Relaxed structures from a DFT study of Rh on Pb's site in Pb2ZrTiO6 (R3m)

They can include metastable forms and reference structures, such as a clean host or a free molecule. Learned potentials proposed many of the starting structures, and made any amorphous part.

A periodic cell (O36Pb11RhTi6Zr6, charge +2, atomic moments summing to 2.9 μB), relaxed in r2SCAN with forces of up to 0.20 eV/Å left:
60
Lattice="5.7339 -6.621 -4.7477 -2.867 8.2762 -4.7477 5.7339 6.621 4.7477" pbc="T T T"
O 3.894 2.501 -8.104
O 2.977 -0.048 -7.315
Ti 2.683 1.59 -6.222
O 5.656 -1.619 -5.388
O 4.494 1.07 -5.377
O 2.944 3.335 -5.403
O 7.164 5.804 -5.259
O 4.287 5.808 -5.248
O 1.398 5.945 -5.229
O 4.688 -4.415 -5.031
O 1.656 0.799 -4.914
Pb 5.641 3.354 -4.921
Zr 5.65 0.013 -3.904
Zr 2.798 4.925 -3.944
Zr 8.559 5.075 -3.896
O 7.145 -1.029 -2.914
O 1.276 3.943 -2.95
O 4.343 3.975 -2.854
O 7.133 4.01 -2.881
O 4.171 9.04 -2.898
O 4.092 -0.783 -2.842
O 5.873 1.675 -2.776
O 2.992 6.607 -2.803
O 1.355 8.854 -2.775
Pb 5.915 -3.254 -2.552
Pb 2.865 1.725 -2.621
Pb 8.382 1.79 -2.639
Pb 5.499 6.628 -2.573
O 6.976 8.808 -2.552
Pb -0.109 6.768 -2.514
O 0.264 1.293 -2.298
Ti 2.867 -1.709 -1.603
Ti 5.77 3.325 -1.554
Ti -0.03 3.466 -1.628
Ti 8.647 -1.654 -1.503
Ti 2.839 8.281 -1.515
O 2.426 0.077 -0.695
O 8.445 -0.04 -0.563
O 7.358 2.607 -0.556
O 1.649 2.763 -0.554
O 5.812 4.987 -0.617
O 4.502 2.411 -0.45
O 1.577 7.314 -0.467
O 4.423 7.495 -0.522
O 2.891 9.855 -0.526
O 4.36 12.24 -0.496
Rh 0.533 0.894 -0.405
Pb 5.555 10.046 -0.445
Pb 8.395 4.957 -0.224
Pb 5.918 -0.118 -0.139
Pb 2.725 5.105 -0.145
Zr 8.694 1.575 0.833
Zr 3.062 1.728 0.792
Zr 5.681 6.535 0.882
O 7.115 5.367 1.813
O 4.16 5.597 1.84
O 4.28 10.441 1.968
O 2.77 3.213 2.061
O 8.691 3.239 2.052
Pb 5.804 3.379 2.258

A periodic cell (O36Pb11RhTi6Zr6, charge +1), relaxed in r2SCAN with forces of up to 0.15 eV/Å left:
60
Lattice="5.7339 -6.621 -4.7477 -2.867 8.2762 -4.7477 5.7339 6.621 4.7477" pbc="T T T"
O 3.905 2.536 -7.837
Ti 2.893 1.68 -6.199
O 4.292 0.813 -5.383
O 7.176 5.613 -5.423
O 1.481 5.822 -5.367
O 5.686 -1.719 -5.208
O 2.828 3.276 -5.23
O 4.422 5.811 -5.188
Pb 5.917 3.397 -4.915
Pb 3.011 -1.511 -4.845
Pb 0.03 3.429 -4.84
Rh 8.012 8.621 -4.286
Zr 5.862 0.025 -3.859
Zr 2.922 5.004 -3.93
Zr 8.629 5.077 -3.95
O 8.341 6.942 -3.112
O 3.015 -3.175 -2.927
O 4.247 -0.78 -2.883
O 5.696 1.821 -2.923
O 1.205 4.25 -2.917
O 6.954 4.29 -2.904
O 2.737 6.757 -2.885
O 1.332 9.073 -2.792
O 4.108 9.151 -2.84
O 7.285 -0.786 -2.681
O 4.216 4.084 -2.7
O 7.09 9.167 -2.686
Pb 5.51 -3.23 -2.591
Pb 8.88 1.832 -2.573
Pb 3.128 1.731 -2.543
Pb 0.211 6.649 -2.505
Pb 5.816 6.596 -2.517
Ti 2.801 -1.614 -1.525
Ti 8.611 -1.626 -1.502
Ti 0.127 3.331 -1.517
Ti 5.763 3.358 -1.545
Ti 2.919 8.303 -1.492
O 7.282 2.546 -0.672
O 1.62 2.638 -0.7
O 7.232 7.346 -0.571
O 1.442 7.378 -0.576
O 2.974 -0.019 -0.534
O 4.419 2.401 -0.52
O 5.67 4.941 -0.497
O 4.278 7.457 -0.539
O 4.418 12.298 -0.513
O 10.314 2.198 -0.394
O 2.765 9.845 -0.399
O 8.983 -0.108 -0.32
Pb 5.487 0.006 -0.099
Pb 3.027 4.976 -0.135
Zr 2.743 1.65 0.811
Zr 8.418 1.733 0.818
Zr 5.796 6.653 0.895
O 2.916 3.426 1.83
O 5.688 8.448 1.828
O 4.289 5.731 1.901
O 7.256 5.719 1.934
Pb 5.484 3.402 2.127
O 4.16 10.685 2.054

A periodic cell (O36Pb11RhTi6Zr6, charge +1), relaxed in r2SCAN:
60
Lattice="5.7339 -6.621 -4.7477 -2.867 8.2762 -4.7477 5.7339 6.621 4.7477" pbc="T T T"
O 4.218 2.18 -7.872
Ti 2.788 1.667 -6.291
O 4.372 0.81 -5.387
O 3.176 3.366 -5.33
O 1.354 5.739 -5.268
O 4.194 5.994 -5.288
O 5.937 -1.744 -5.209
O 7.012 5.777 -5.212
O 1.532 1.062 -4.989
O -1.479 6.274 -5.008
Pb 5.661 3.332 -4.82
Zr 8.561 5.089 -3.961
Zr 5.678 0.034 -3.919
Zr 2.828 4.985 -3.895
O 4.489 4.298 -2.871
O 4.185 9.165 -2.911
O 4.182 -0.897 -2.843
O 7.176 -0.791 -2.824
O 5.601 1.798 -2.835
O 1.475 3.929 -2.8
O 7.233 4.034 -2.753
O 2.843 6.772 -2.836
O -1.324 4.392 -2.724
O 1.49 9.231 -2.694
Pb 2.841 1.734 -2.599
Pb -0.138 6.672 -2.639
O 7.195 9.177 -2.634
Pb 5.912 -3.216 -2.493
Pb 8.596 1.691 -2.546
Pb 5.655 6.534 -2.526
O 8.334 6.6 -2.539
O 1.353 -0.507 -2.394
Ti 2.987 -1.713 -1.637
Ti 8.644 -1.574 -1.494
Ti -0.041 3.331 -1.543
Ti 5.737 3.318 -1.491
Ti 2.855 8.272 -1.516
O 1.262 2.12 -0.625
O 9.905 2.663 -0.552
Pb 8.547 4.975 -0.631
O 4.361 7.506 -0.593
O 3.029 0.047 -0.504
O 8.523 0.074 -0.521
O 7.047 2.507 -0.46
O 4.225 2.695 -0.497
O 5.902 5.082 -0.525
O 3.093 10.049 -0.536
Rh 1.098 0.032 -0.395
O 1.551 7.529 -0.419
Pb 5.976 -0.019 -0.152
Pb 5.667 9.791 -0.174
Pb 2.755 5.106 -0.077
Zr 2.943 1.743 0.881
Zr 8.725 1.671 0.856
Zr 5.714 6.642 0.924
O 5.399 8.485 1.816
O 2.628 3.426 1.933
O 4.13 5.783 1.891
O 8.324 3.429 2.018
Pb 5.875 3.068 2.116

A periodic cell (O36Pb11RhTi6Zr6, charge +1, atomic moments summing to 1.9 μB), relaxed in r2SCAN:
60
Lattice="5.7339 -6.621 -4.7477 -2.867 8.2762 -4.7477 5.7339 6.621 4.7477" pbc="T T T"
O 3.857 2.573 -7.829
Ti 2.852 1.705 -6.183
O 4.284 0.786 -5.419
O 7.178 5.555 -5.449
O 1.456 5.702 -5.374
O 4.428 5.771 -5.214
O 4.646 -4.494 -5.069
O 5.646 -1.795 -5.119
O 2.809 3.182 -5.084
Pb 5.951 3.437 -4.974
Pb 0.153 3.514 -5.022
Pb 3.008 -1.534 -4.916
Rh 8.02 8.63 -4.3
Zr 8.66 5.063 -3.971
Zr 5.833 0.053 -3.891
Zr 2.945 5.048 -3.938
O 8.335 6.941 -3.184
O 5.708 1.819 -2.928
O 1.209 4.293 -2.873
O 6.955 4.296 -2.877
O 2.735 6.781 -2.903
O 4.265 -0.816 -2.826
O 4.045 9.198 -2.838
Pb 5.564 -3.062 -2.669
O 7.249 -0.815 -2.692
Pb 8.837 1.9 -2.687
O 4.182 4.073 -2.651
O 1.275 9.065 -2.731
Pb 3.136 1.847 -2.583
Pb 0.219 6.741 -2.575
Pb 5.856 6.66 -2.528
O 6.908 9.112 -2.457
Ti 0.153 3.368 -1.575
Ti 2.806 -1.581 -1.54
Ti 8.625 -1.64 -1.538
Ti 5.809 3.376 -1.542
Ti 2.923 8.301 -1.51
O 7.298 2.508 -0.661
O 1.641 2.627 -0.73
O 7.256 7.244 -0.558
O 1.455 7.314 -0.586
O 4.285 7.43 -0.566
O 4.445 2.33 -0.503
O 4.415 12.249 -0.543
O 2.994 -0.098 -0.436
O 5.673 4.883 -0.433
O 9.02 -0.178 -0.298
O 2.742 9.763 -0.29
Pb 3.015 5.025 -0.174
Pb 5.509 0.128 -0.148
Zr 2.737 1.676 0.798
Zr 8.473 1.711 0.862
Zr 5.8 6.693 0.907
O 2.895 3.429 1.812
O 8.73 3.447 1.79
O 5.657 8.467 1.837
O 4.277 5.724 1.888
O 7.221 5.718 1.985
Pb 5.551 3.503 2.063
O 4.106 10.703 2.156

A periodic cell (O36Pb11RhTi6Zr6, charge -1), relaxed in r2SCAN with forces of up to 0.22 eV/Å left:
60
Lattice="5.7339 -6.621 -4.7477 -2.867 8.2762 -4.7477 5.7339 6.621 4.7477" pbc="T T T"
O 4.263 2.402 -7.432
Ti 2.903 1.735 -6.312
O 5.894 -1.677 -5.283
O 7.137 5.57 -5.298
O 1.473 5.672 -5.303
O 4.393 5.676 -5.255
O 4.234 0.669 -5.233
Pb 0.137 3.574 -5.166
Pb 2.836 -1.371 -5.067
O 2.846 3.174 -5.117
O 4.563 -4.166 -5.035
Pb 5.795 3.465 -4.869
Zr 5.724 0.026 -3.895
Zr 2.906 5.016 -3.894
Zr 8.667 5.074 -3.946
Pb 8.36 1.886 -2.87
O 1.333 4.1 -2.881
O 7.057 4.085 -2.867
O 1.5 9.102 -2.862
O 4.344 -1.039 -2.82
O 7.321 -0.877 -2.804
O 5.702 1.694 -2.807
O 2.74 6.701 -2.802
O 4.236 9.02 -2.834
O 0.189 1.642 -2.652
O 4.291 4.011 -2.727
O 8.475 6.602 -2.695
Pb 5.497 -3.154 -2.601
Pb 2.863 1.876 -2.59
Pb 6.001 6.824 -2.613
O 7.106 9 -2.576
Pb 0.186 6.73 -2.457
Ti 2.78 -1.597 -1.583
Ti -0.013 3.34 -1.601
Ti 8.584 -1.685 -1.525
Ti 5.734 3.339 -1.474
Ti 2.978 8.288 -1.53
Rh 10.261 0.701 -1.419
O 7.248 2.407 -0.6
O 1.653 2.654 -0.588
O 3.016 -0.061 -0.509
O 4.444 2.379 -0.455
O 7.206 7.289 -0.461
O 1.413 7.474 -0.545
O 2.87 9.878 -0.51
O 4.429 12.339 -0.457
O 5.775 4.866 -0.416
O 4.273 7.445 -0.441
O 8.754 -0.213 -0.301
Pb 2.703 4.845 -0.16
Pb 5.569 0.171 -0.126
Zr 2.723 1.586 0.812
Zr 8.629 1.669 0.779
Zr 5.735 6.615 0.833
O 2.988 3.376 1.848
O 7.336 5.687 1.89
O 4.273 10.595 2.034
O 8.705 3.245 2.05
O 4.389 5.644 2.102
Pb 5.474 3.239 2.166

A periodic cell (O36Pb11RhTi6Zr6, charge +1), relaxed in r2SCAN with forces of up to 0.13 eV/Å left:
60
Lattice="5.7339 -6.621 -4.7477 -2.867 8.2762 -4.7477 5.7339 6.621 4.7477" pbc="T T T"
O 4.011 2.503 -7.89
Ti 2.753 1.621 -6.314
O 5.649 -1.656 -5.363
O 4.502 1.042 -5.361
O 2.92 3.336 -5.373
O 4.301 5.802 -5.255
O 7.178 5.829 -5.282
O 1.376 5.949 -5.198
O 4.659 -4.393 -5.053
O 1.67 0.773 -4.993
Pb 5.636 3.307 -4.867
Zr 5.653 -0.032 -3.911
Zr 2.801 4.928 -3.937
Zr 8.542 5.051 -3.919
O 7.162 -1.003 -2.901
O 1.299 3.987 -2.9
O 4.346 3.976 -2.861
O 7.119 4.021 -2.878
O 4.194 9.054 -2.879
O 4.08 -0.769 -2.831
O 5.87 1.678 -2.811
O 3.033 6.621 -2.814
O 1.388 8.842 -2.762
Pb 5.953 -3.371 -2.584
Pb 2.829 1.679 -2.629
Pb 8.357 1.77 -2.637
O 8.726 6.553 -2.592
O 7.019 8.836 -2.596
Pb 5.524 6.623 -2.548
Pb -0.142 6.757 -2.535
O 0.223 1.423 -2.403
Ti -0.069 3.431 -1.669
Ti 2.871 -1.679 -1.578
Ti 8.635 -1.656 -1.507
Ti 5.72 3.307 -1.525
Ti 2.852 8.277 -1.511
O 8.44 -0.034 -0.562
O 2.445 0.051 -0.649
O 7.321 2.586 -0.552
O 5.788 4.97 -0.61
O 4.44 2.395 -0.473
O 1.539 2.607 -0.517
O 1.608 7.293 -0.453
O 4.43 7.49 -0.533
O 2.882 9.853 -0.525
Pb 5.582 10.077 -0.498
O 4.346 12.238 -0.512
Rh 0.562 0.94 -0.401
Pb 8.365 5.015 -0.258
Pb 5.932 -0.118 -0.117
Pb 2.76 5.106 -0.1
Zr 8.704 1.602 0.807
Zr 3.007 1.656 0.858
Zr 5.699 6.614 0.907
O 7.112 5.408 1.822
O 4.158 5.639 1.825
O 4.268 10.473 1.942
O 2.789 3.265 2.013
O 8.678 3.237 2.071
Pb 5.815 3.415 2.227

A periodic cell (O36Pb11RhTi6Zr6, charge +3, atomic moments summing to 1.9 μB), relaxed in r2SCAN with forces of up to 0.21 eV/Å left:
60
Lattice="5.7339 -6.621 -4.7477 -2.867 8.2762 -4.7477 5.7339 6.621 4.7477" pbc="T T T"
O 3.92 2.579 -8.012
O 2.999 -0.04 -7.34
Ti 2.696 1.595 -6.264
O 5.625 -1.637 -5.385
O 4.495 1.068 -5.368
O 2.912 3.345 -5.405
O 4.299 5.787 -5.261
O 7.189 5.843 -5.277
O 1.404 5.97 -5.232
O 4.738 -4.441 -4.978
O 1.669 0.792 -4.937
Pb 5.642 3.325 -4.891
Zr 5.64 -0.015 -3.916
Zr 2.797 4.925 -3.935
Zr 8.55 5.066 -3.913
O 7.112 -1.068 -2.904
O 4.324 3.938 -2.866
O 1.263 3.999 -2.909
O 7.112 4.029 -2.884
O 4.186 9.066 -2.871
O 4.049 -0.711 -2.828
O 5.87 1.666 -2.79
O 3.021 6.614 -2.815
Pb 2.899 1.651 -2.66
Pb 8.349 1.765 -2.664
O 1.373 8.833 -2.749
Pb 5.516 6.613 -2.568
O 6.981 8.805 -2.573
Pb 5.971 -3.325 -2.538
Pb -0.121 6.744 -2.517
O 0.274 1.353 -2.336
Ti -0.062 3.472 -1.68
Ti 2.868 -1.744 -1.619
Ti 8.655 -1.651 -1.503
Ti 5.758 3.317 -1.537
Ti 2.857 8.276 -1.504
O 2.388 0.121 -0.686
O 8.435 -0.033 -0.564
O 7.349 2.61 -0.555
O 5.789 4.978 -0.611
O 4.469 2.402 -0.466
O 1.55 2.633 -0.514
O 4.431 7.493 -0.529
O 2.885 9.851 -0.517
Pb 5.565 10.027 -0.476
O 4.368 12.241 -0.503
Rh 0.598 0.989 -0.393
O 1.609 7.28 -0.442
Pb 5.914 -0.152 -0.153
Pb 8.372 4.973 -0.248
Pb 2.755 5.132 -0.127
Zr 8.667 1.567 0.826
Zr 3.1 1.704 0.851
Zr 5.692 6.568 0.893
O 7.099 5.381 1.827
O 4.123 5.656 1.82
O 2.821 3.25 2.038
O 8.725 3.262 2.041
O 4.249 10.439 1.965
Pb 5.797 3.392 2.249

A periodic cell (O36Pb11RhTi6Zr6, charge +3, atomic moments summing to 1.9 μB), relaxed in r2SCAN with forces of up to 0.21 eV/Å left:
60
Lattice="5.7339 -6.621 -4.7477 -2.867 8.2762 -4.7477 5.7339 6.621 4.7477" pbc="T T T"
O 3.864 2.561 -7.831
Ti 2.906 1.703 -6.117
O 7.207 5.563 -5.459
O 4.309 0.776 -5.397
O 1.465 5.697 -5.385
O 4.472 5.796 -5.162
O 5.614 -1.836 -5.084
O 2.829 3.198 -5.086
O 4.752 -4.595 -4.98
Pb 5.947 3.445 -5.014
Pb 0.139 3.555 -4.986
Pb 3.02 -1.562 -4.944
Rh 7.998 8.627 -4.195
Zr 8.653 5.016 -3.989
Zr 2.964 5.071 -3.964
Zr 5.836 0.045 -3.872
O 8.319 6.958 -3.233
O 5.707 1.825 -2.923
O 1.196 4.309 -2.9
O 6.928 4.338 -2.876
O 2.734 6.799 -2.914
O 4.263 -0.82 -2.797
Pb 8.8 1.871 -2.781
O 4.043 9.218 -2.788
Pb 5.543 -3.08 -2.726
O 1.246 9.068 -2.674
O 7.253 -0.771 -2.63
Pb 3.112 1.846 -2.58
O 4.158 4.091 -2.626
Pb 0.205 6.784 -2.597
O 7.054 9.116 -2.637
Pb 5.812 6.563 -2.527
Ti 8.63 -1.66 -1.567
Ti 2.821 -1.574 -1.551
Ti 0.184 3.4 -1.619
Ti 5.774 3.381 -1.565
Ti 2.89 8.278 -1.515
O 7.295 2.532 -0.7
O 1.642 2.63 -0.74
O 1.459 7.275 -0.573
O 7.251 7.309 -0.578
O 4.265 7.411 -0.561
O 4.436 2.33 -0.493
O 5.671 4.915 -0.457
O 4.429 12.216 -0.542
O 2.989 -0.113 -0.418
O 9.041 -0.166 -0.197
Pb 5.466 0.07 -0.226
Pb 3.036 5.055 -0.214
O 2.731 9.734 -0.244
Zr 2.783 1.716 0.8
Zr 8.322 1.703 0.813
Zr 5.8 6.707 0.9
O 8.751 3.401 1.757
O 2.848 3.446 1.856
O 4.288 5.744 1.91
O 5.641 8.471 1.867
O 7.21 5.706 1.993
Pb 5.61 3.566 2.081
O 4.104 10.692 2.163

A periodic cell (O36Pb11RhTi6Zr6, charge +2, atomic moments summing to 0.9 μB), relaxed in r2SCAN with forces of up to 0.19 eV/Å left:
60
Lattice="5.7339 -6.621 -4.7477 -2.867 8.2762 -4.7477 5.7339 6.621 4.7477" pbc="T T T"
O 3.867 2.569 -7.881
Ti 2.88 1.684 -6.159
O 4.299 0.79 -5.409
O 7.205 5.577 -5.445
O 1.47 5.762 -5.372
O 2.823 3.228 -5.159
O 4.46 5.805 -5.158
O 5.65 -1.794 -5.135
O 4.682 -4.487 -5.008
Pb 5.94 3.429 -4.967
Pb 3.002 -1.533 -4.895
Pb 0.089 3.504 -4.913
Rh 8.021 8.645 -4.254
Zr 8.638 5.069 -3.96
Zr 5.841 0.036 -3.863
Zr 2.939 5.029 -3.947
O 8.33 6.959 -3.165
O 5.718 1.824 -2.933
O 1.199 4.268 -2.907
O 6.943 4.314 -2.891
O 2.742 6.768 -2.899
O 4.244 -0.805 -2.841
Pb 8.796 1.903 -2.753
O 4.086 9.174 -2.808
Pb 5.511 -3.15 -2.684
O 4.187 4.077 -2.661
O 1.29 9.049 -2.725
O 7.074 9.139 -2.661
O 7.266 -0.777 -2.648
Pb 3.117 1.801 -2.559
Pb 5.804 6.593 -2.55
Pb 0.21 6.714 -2.546
Ti 0.154 3.348 -1.554
Ti 5.769 3.374 -1.552
Ti 8.618 -1.662 -1.546
Ti 2.815 -1.586 -1.534
Ti 2.906 8.294 -1.513
O 7.296 2.537 -0.686
O 1.64 2.618 -0.731
O 1.455 7.295 -0.576
O 7.237 7.325 -0.563
O 2.984 -0.07 -0.469
O 4.43 2.348 -0.512
O 5.676 4.91 -0.465
O 4.258 7.41 -0.547
O 4.419 12.246 -0.536
O 2.747 9.751 -0.276
O 9.064 -0.154 -0.246
Pb 5.479 0.03 -0.155
Pb 3.025 5.054 -0.18
Zr 2.79 1.699 0.808
Zr 8.384 1.727 0.814
Zr 5.787 6.694 0.893
O 8.731 3.429 1.795
O 5.644 8.466 1.839
O 2.858 3.433 1.86
O 4.289 5.713 1.893
O 7.206 5.704 1.977
Pb 5.609 3.559 2.103
O 4.123 10.697 2.122

A periodic cell (O36Pb11RhTi6Zr6, charge +1), relaxed in r2SCAN with forces of up to 0.27 eV/Å left:
60
Lattice="5.7339 -6.621 -4.7477 -2.867 8.2762 -4.7477 5.7339 6.621 4.7477" pbc="T T T"
O 4.187 2.451 -7.504
Ti 2.827 1.714 -6.229
O 5.635 -1.565 -5.446
O 1.443 5.78 -5.369
O 4.326 5.702 -5.339
O 7.123 5.757 -5.289
O 2.689 3.227 -5.157
Pb 2.915 -1.404 -5.059
O 4.128 0.83 -5.14
Pb 0.035 3.438 -4.886
Pb 5.819 3.361 -4.89
Zr 2.946 4.987 -4
Zr 5.711 0.069 -3.92
Zr 8.567 4.948 -3.907
Rh -1.396 7.393 -3.938
O 7.138 -0.974 -2.883
O 4.196 -0.945 -2.91
O 5.803 1.738 -2.864
O 0.142 1.821 -2.88
O 1.188 4.329 -2.93
O 4.201 8.979 -2.895
O 1.5 9.079 -2.877
O 4.249 3.982 -2.818
O 7.019 4.112 -2.837
O 2.658 6.673 -2.843
O 8.607 6.64 -2.723
O 7.069 8.93 -2.673
Pb 5.975 -3.093 -2.618
Pb 2.886 1.798 -2.517
Pb 8.529 1.795 -2.47
Pb 5.785 6.832 -2.484
Pb 0.447 6.416 -2.425
Ti 2.976 -1.718 -1.671
Ti 2.925 8.376 -1.575
Ti 8.695 -1.59 -1.492
Ti -0.032 3.23 -1.53
Ti 5.718 3.362 -1.5
O 1.336 7.429 -0.654
O 4.322 2.365 -0.575
O 1.482 2.655 -0.589
O 7.14 7.275 -0.557
O 4.265 7.455 -0.57
O 2.793 -0.061 -0.539
O 8.476 -0.017 -0.538
O 7.124 2.45 -0.541
O 10.055 2.503 -0.501
O 2.755 9.88 -0.509
O 4.338 12.399 -0.471
O 5.595 4.88 -0.443
Pb 5.788 0.201 -0.156
Pb 2.936 4.972 -0.074
Zr 8.723 1.649 0.844
Zr 2.879 1.656 0.838
Zr 5.731 6.674 0.899
O 2.823 3.397 1.853
O 7.159 5.642 1.891
O 4.179 5.751 1.904
O 4.218 10.558 1.905
O 8.462 3.301 1.997
Pb 5.854 3.542 2.134

A periodic cell (O36Pb11RhTi6Zr6, charge +2, atomic moments summing to 0.9 μB), relaxed in r2SCAN with forces of up to 0.23 eV/Å left:
60
Lattice="5.7339 -6.621 -4.7477 -2.867 8.2762 -4.7477 5.7339 6.621 4.7477" pbc="T T T"
O 4.19 2.45 -7.513
Ti 2.816 1.734 -6.215
O 5.634 -1.558 -5.452
O 1.442 5.803 -5.361
O 4.332 5.707 -5.335
O 7.128 5.776 -5.279
O 4.133 0.828 -5.155
Pb 2.914 -1.412 -5.054
O 2.686 3.23 -5.146
Pb 5.781 3.348 -4.887
Pb 0.017 3.438 -4.873
Zr 2.942 5.007 -4.011
Rh -1.41 7.395 -3.953
Zr 5.705 0.071 -3.912
Zr 8.551 4.895 -3.931
O 4.195 -0.958 -2.911
O 7.14 -0.97 -2.883
O 5.792 1.743 -2.861
O 0.146 1.834 -2.885
O 1.173 4.347 -2.936
O 1.477 9.035 -2.881
O 4.196 8.976 -2.9
O 4.226 3.971 -2.814
O 7.002 4.131 -2.83
O 2.674 6.659 -2.811
O 8.68 6.671 -2.783
O 7.079 8.905 -2.68
Pb 5.983 -3.076 -2.628
Pb 8.54 1.774 -2.468
Pb 2.919 1.85 -2.531
Pb 5.749 6.813 -2.468
Pb 0.475 6.417 -2.402
Ti 2.972 -1.777 -1.715
Ti 2.929 8.376 -1.593
Ti 8.704 -1.59 -1.489
Ti -0.026 3.229 -1.525
Ti 5.727 3.362 -1.492
O 4.327 2.34 -0.569
O 1.491 2.66 -0.586
O 7.155 7.257 -0.577
O 1.337 7.428 -0.645
O 4.267 7.453 -0.566
O 2.7 -0.105 -0.484
O 8.466 -0.006 -0.543
O 7.123 2.45 -0.537
O 10.06 2.505 -0.496
O 2.748 9.88 -0.52
O 4.333 12.391 -0.466
O 5.585 4.879 -0.436
Pb 5.81 0.225 -0.182
Pb 2.958 5.028 -0.087
Zr 8.741 1.62 0.834
Zr 2.882 1.701 0.855
Zr 5.749 6.682 0.907
O 2.848 3.406 1.88
O 7.174 5.633 1.886
O 4.191 5.764 1.909
O 4.206 10.56 1.911
O 8.468 3.277 2.009
Pb 5.832 3.551 2.129

A periodic cell (O78Pb25RhTi13Zr13, charge +1), relaxed in r2SCAN:
130
Lattice="11.4679 -3.3105 4.7477 8.6009 1.6552 -9.4954 2.867 8.2762 9.4954" pbc="T T T"
O 9.613 2.536 -7.859
Ti 8.598 1.663 -6.197
O 10.074 0.848 -5.432
O 12.955 0.75 -5.305
O 7.221 0.75 -5.294
O 8.635 3.284 -5.274
Pb 11.458 3.353 -4.749
Rh 19.467 -1.319 -4.281
Zr 11.429 0.01 -3.883
Zr 17.028 0.087 -3.899
Zr 8.573 4.963 -3.861
O 12.902 -0.904 -2.853
O 15.588 -0.814 -2.871
O 11.46 1.769 -2.896
O 17.219 1.789 -2.905
O 6.999 4.143 -2.878
O 5.727 1.756 -2.84
O 10.054 4.086 -2.787
O 12.772 4.133 -2.839
O 18.538 -0.787 -2.671
Pb 11.492 6.684 -2.477
Pb 8.65 1.649 -2.387
Pb 14.232 1.691 -2.418
Ti 14.322 -1.65 -1.486
Ti 5.75 3.309 -1.468
Ti 17.164 3.332 -1.473
Ti 11.44 3.353 -1.454
O 10.013 7.255 -0.662
O 2.894 0.008 -0.585
O 15.757 2.425 -0.552
O 18.604 2.449 -0.581
O 7.198 2.537 -0.556
O 12.898 2.482 -0.591
O 12.933 7.365 -0.587
O 8.523 -0.012 -0.529
O 14.223 -0.001 -0.54
O 4.346 2.441 -0.508
O 10.067 2.386 -0.517
O 11.445 4.916 -0.453
O 17.164 4.937 -0.487
Pb 5.679 0.043 -0.055
Pb 11.512 -0.003 -0.072
Pb 17.122 0.064 -0.008
Pb 8.633 5.015 -0.03
Pb 14.352 5.08 -0.028
Zr 2.759 1.625 0.839
Zr 11.465 6.719 0.843
Zr 8.587 1.655 0.926
Zr 14.293 1.704 0.893
O 11.213 8.605 1.635
O 6.94 0.892 1.846
O 12.671 0.895 1.849
O 11.487 -1.555 1.88
O 4.208 0.723 1.941
O 15.749 0.731 1.904
O 2.863 3.369 1.892
O 8.705 3.412 1.902
O 19.985 3.427 1.855
O 14.319 3.458 1.879
O 7.221 5.699 1.897
O 12.926 5.819 1.926
O 15.651 5.831 1.892
O 9.933 5.855 1.906
O 9.917 0.6 2.043
O 18.74 5.826 2.022
Pb 8.822 -1.627 2.271
Pb 14.444 -1.64 2.287
Pb 5.64 3.314 2.302
Pb 17.254 3.311 2.336
Pb 11.456 3.442 2.294
Pb 14.505 8.247 2.255
Pb 8.598 8.257 2.29
Ti 5.713 0.022 3.221
Ti 11.529 0.018 3.255
Ti 20.105 4.943 3.271
Ti 8.578 4.978 3.253
Ti 14.319 4.97 3.257
O 7.245 -0.804 4.079
O 13.05 -0.658 4.099
O 5.667 1.629 4.206
O 11.362 1.621 4.223
O 17.157 1.677 4.178
O 4.284 4.137 4.194
O 7.181 4.079 4.183
O 12.892 4.125 4.182
O 18.672 4.139 4.226
O 10.037 4.193 4.213
O 15.785 4.194 4.191
O 8.52 6.621 4.198
O 14.346 6.61 4.217
O 10.285 -1.132 4.346
O 20.44 6.508 4.396
Pb 14.34 1.614 4.725
Pb 8.59 1.793 4.712
Pb 5.77 6.614 4.712
Pb 11.439 6.574 4.744
Pb 17.022 6.577 4.713
Zr 5.716 3.313 5.641
Zr 11.464 3.31 5.643
Zr 17.188 3.304 5.649
Zr 8.612 8.29 5.628
O 12.954 2.385 6.636
O 15.662 2.434 6.641
O 5.794 5.066 6.608
O 11.54 5.066 6.641
O 17.178 5.064 6.646
O 4.368 7.325 6.629
O 10.052 7.316 6.649
O 7.06 7.434 6.615
O 12.741 7.493 6.634
O 7.215 2.421 6.663
O 9.919 2.483 6.66
Pb 11.357 0.037 7.031
Pb 14.33 4.946 7.078
Pb 8.568 5.027 7.078
Ti 14.293 1.639 8.006
Ti 5.719 6.645 8.001
Ti 11.461 6.623 8.023
O 14.27 3.304 8.928
O 10.049 5.741 8.95
O 7.169 5.796 8.927
O 15.758 5.768 8.943
O 18.634 5.856 8.944
O 12.887 0.829 8.974
O 12.895 5.821 8.964
Pb 11.524 3.316 9.462
Zr 8.665 4.973 10.408
Zr 14.372 4.965 10.393
O 8.537 6.758 11.341
O 12.834 4.052 11.373
